Q: What does HLE16 give for Bi<sub>6</sub>O<sub>8</sub>Se in R-3 (lattice parameters set to Bi<sub>6</sub>O<sub>8</sub>S values)?
A: The computed direct gap E<sub>g</sub>,dir is 2.731 eV.

Task: estimate the GLLB-SC result for GaBPAs in R3m.
Answer: computed direct gap E<sub>g</sub>,dir 1.591 eV

Task: estimate the RS-DDH result for MgZn<sub>3</sub>Hf<sub>4</sub>N<sub>8</sub> in C2.
Answer: computed direct gap E<sub>g</sub>,dir 3.623 eV

Task: estimate the r2SCAN+D3(BJ)-ATM result for C<sub>8</sub>H<sub>6</sub>Te<sub>2</sub> in P2<sub>1</sub>/c.
Answer: computed direct gap E<sub>g</sub>,dir 2.162 eV

Q: What does hybrid DFT (HSE06) give for Zn<sub>6</sub>Se<sub>4</sub>TeS in C222?
A: The computed direct gap E<sub>g</sub>,dir is 2.335 eV.

Q: What does WC give for Y5AgSe8 in I-4?
A: The computed direct gap E<sub>g</sub>,dir is 1.739 eV.

Q: What does hybrid DFT (HSE06) give for Ag2TiSe3 in Cmc21 (on the lattice of Ag2SnSe3)?
A: The computed direct gap E<sub>g</sub>,dir is 1.481 eV.

Q: What does HLE17 give for Cs<sub>2</sub>TlAlCl<sub>6</sub> in Fm-3m?
A: The computed direct gap E<sub>g</sub>,dir is 5.018 eV.

Task: estimate the MGGAC result for BiAsSe<sub>3</sub> in R3m.
Answer: computed direct gap E<sub>g</sub>,dir 0.923 eV

Q: What does hybrid DFT (HSE06) give for GeBi<sub>2</sub>Te<sub>4</sub> in I-4m2?
A: The computed direct gap E<sub>g</sub>,dir is 0.169 eV.
As measured, GeBi2Te4 (R-3m) has a band gap of 0.2 eV.

Task: estimate the PBEsol+D4 result for Cs2AuH5 in I4mm (-2% biaxial strain in the (001) plane).
Answer: computed direct gap E<sub>g</sub>,dir 1.155 eV

Q: What does HSE06+D3(BJ) give for C4H12F4O2Se2Sn2 in P-1 (at 8 GPa)?
A: The computed direct gap E<sub>g</sub>,dir is 4.589 eV.

Task: estimate the HSE03 result for Ti<sub>4</sub>PdPtNi<sub>2</sub>Si<sub>4</sub> in Pm (lattice parameters set to Hf<sub>4</sub>PdPtNi<sub>2</sub>Si<sub>4</sub> values).
Answer: computed direct gap E<sub>g</sub>,dir 0.832 eV

Q: What does DD-r2SCANH give for NaLaZr<sub>2</sub>O<sub>6</sub> in R3?
A: The computed direct gap E<sub>g</sub>,dir is 6.436 eV.

Task: estimate the hybrid DFT (HSE06) result for BaGa<sub>4</sub>O<sub>7</sub> in Pmn2<sub>1</sub> (-1% equibiaxial strain in (001)).
Answer: computed direct gap E<sub>g</sub>,dir 4.655 eV

Task: estimate the TPSSh result for gallium oxide in Pnma (uniaxial [100] strain of +1.5%).
Answer: computed direct gap E<sub>g</sub>,dir 2.760 eV
In experiments on unstrained Ga2O3 (β, C2/m), the smallest direct gap is 4.9 eV (ARPES).

Task: estimate the hybrid DFT (HSE06) result for cesium hexafluorotantalate in R-3 (lattice parameters set to TlTaF<sub>6</sub> values).
Answer: computed direct gap E<sub>g</sub>,dir 8.715 eV

Task: estimate the WC result for Sr<sub>2</sub>LuAsO<sub>6</sub> in C2/m.
Answer: computed direct gap E<sub>g</sub>,dir 3.422 eV

Q: What does hybrid DFT (HSE06) give for InAl3PAs3 in P3m1?
A: The computed direct gap E<sub>g</sub>,dir is 1.842 eV.

Task: estimate the RS-DDH result for Cd<sub>2</sub>Zn<sub>3</sub>Se<sub>5</sub> in I-4m2 (+2.4% equibiaxial strain in (001)).
Answer: computed direct gap E<sub>g</sub>,dir 1.800 eV

Task: estimate the rev-vdW-DF2 result for Bi<sub>2</sub>Sb<sub>2</sub>STe<sub>5</sub> in P2/m (remark: doubtful: the gap is so narrow that the bands may be crossed or inverted).
Answer: computed direct gap E<sub>g</sub>,dir 0.083 eV

Task: estimate the GW (G0W0@r2SCAN) result for CaK<sub>2</sub>I<sub>4</sub> in C2/m (lattice parameters set to CaTl<sub>2</sub>I<sub>4</sub> values).
Answer: computed direct gap E<sub>g</sub>,dir 6.252 eV

Task: estimate the DD-PBE0 result for scandium oxide in C2/m.
Answer: computed direct gap E<sub>g</sub>,dir 6.064 eV
Measurements on Sc2O3 (Ia-3) find a band gap of 5.9 eV (single crystal).

Task: estimate the GLLB-SC result for GaSCl in R3m.
Answer: computed direct gap E<sub>g</sub>,dir 4.640 eV

Q: What does MN12-SX give for Bi2S3 in P31c?
A: The computed direct gap E<sub>g</sub>,dir is 1.844 eV.
Experimentally, Bi2S3 (Pnma) has a smallest direct gap of 1.7 eV (electrodeposited film).

Q: What does HISS give for C<sub>23</sub>H<sub>25</sub>NO<sub>4</sub> in P-1 (at p = 2 GPa)?
A: The computed direct gap E<sub>g</sub>,dir is 2.808 eV.

Task: estimate the hybrid DFT (HSE06) result for IrYF6 in R-3.
Answer: computed direct gap E<sub>g</sub>,dir 4.458 eV

Q: What does revTPSS give for xenon in Fm-3m (at p = 4.5 GPa)?
A: The computed direct gap E<sub>g</sub>,dir is 6.877 eV.
Measurements on Xe (fcc, Fm-3m) at ambient pressure find a band gap of 9.3 eV.

Task: estimate the DFT (r2SCAN) result for CaZrPb<sub>2</sub>O<sub>6</sub> in F-43m.
Answer: computed direct gap E<sub>g</sub>,dir 3.105 eV

Task: estimate the HSE06+D3(BJ) result for C<sub>22</sub>H<sub>18</sub>N<sub>2</sub>O<sub>2</sub>S<sub>4</sub> in P2<sub>1</sub>/c (at p = 2 GPa) (remark: doubtful: the cell isn't fully relaxed).
Answer: computed direct gap E<sub>g</sub>,dir 2.042 eV

Q: What does DFT (PBEsol) give for Ag<sub>3</sub>AuC<sub>4</sub>N<sub>4</sub>S<sub>4</sub> in P1?
A: The computed direct gap E<sub>g</sub>,dir is 2.371 eV.

Q: What does hybrid DFT (HSE06) give for SnC<sub>2</sub>N<sub>2</sub>Te<sub>2</sub> in P-1?
A: The computed direct gap E<sub>g</sub>,dir is 2.421 eV.